| Formula | Symmetry | measured | Method | Remark | Energy of formation [eV per atom] |
|---|---|---|---|---|---|
| LaPd2As2 | I4/mmm | - | r²SCAN0 | - | -1.16 |
| Ag2MoI4O14 | No. 15 | - | PBE+U | - | -0.83 |
| C15 LaRh2 | - | - | r²SCAN+D4 | - | -0.72 |
| columbite-type MgNb2O6 | - | formation enthalpy = -2576 kJ/mol (powder, DSC heat of reaction of MgO with Nb2O5) | HSE06+D3 | - | -2.83 |
| rock-salt TiN | Fm-3m | formation enthalpy = -336 kJ/mol (NaCl type, 298 K) | vdW-DF2 | - | -1.68 |
| scheelite-type NaIO4 | I41/a | formation enthalpy = -429.3 kJ/mol (298.15 K) | r²SCAN+D3 | - | -0.73 |
| zinc blende InP | No. 216 | formation enthalpy = -88.7 kJ/mol, or -0.46 eV/atom (298 K) | r²SCAN+rVV10 | - | -0.35 |
| Na2In2GeS6 | No. 9 | - | RPBE | - | -0.74 |
| tetragonal U3Si | - | formation enthalpy = -100 kJ/mol (fluorine bomb calorimetry) | r²SCAN, corrected for spin-orbit coupling | - | -0.26 |
| GdAlO3 perovskite | No. 62 | formation enthalpy = -1785 kJ/mol, or -3.7001 eV/atom (perovskite, 298 K) | RPBE | - | -3.04 |
| CaZn2N2 | No. 164 | - | GGA-PBE | - | -0.37 |
| stannite Cu2ZnGeSe4 | No. 121 | - | HSE | - | -0.49 |
| orthorhombic NdGaO3 | - | - | r²SCANh | - | -2.96 |
| AuSe | No. 12 | formation enthalpy = -1.9 kcal/mol (α, 298 K) | GGA-PBE | - | -0.12 |
| Mn2Mo3O8 | P63mc | - | r²SCAN | - | -2.09 |
| Sn2P2Se6 | No. 14 | - | r²SCAN, corrected for spin-orbit coupling | it relaxed far from the starting structure | -0.28 |
| Co2MnGe | No. 225 | formation enthalpy = -127 kJ/mol (give or take 0.031, at 298 K, by direct synthesis calorimetry) | OFR2 | - | -0.29 |
| strontiofluorite (SrF2) | - | formation enthalpy = -1214 kJ/mol (298 K) | HSE | - | -4.08 |
| Na2Be4(B2O5)(BO3)2 | P1 | - | r²SCAN0 | - | -2.74 |
| La10OSe14 | No. 142 | - | revTPSS | - | -2.26 |
| C15 YRh2 | - | formation enthalpy = -196.2 kJ/mol, or -0.6778 eV/atom (powder, direct synthesis calorimetry at 1473 K) | B3LYP | - | -0.95 |
| Heusler Mn2VGa | - | - | PET-OMATPES (a learned potential that was trained on r²SCAN), at its own relaxed structure and not DFT's | - | -0.39 |
| TaNi3 | No. 11 | - | AM05 | - | -0.39 |
| RbOs2O6 beta-pyrochlore | - | - | optB88-vdW | - | -1.44 |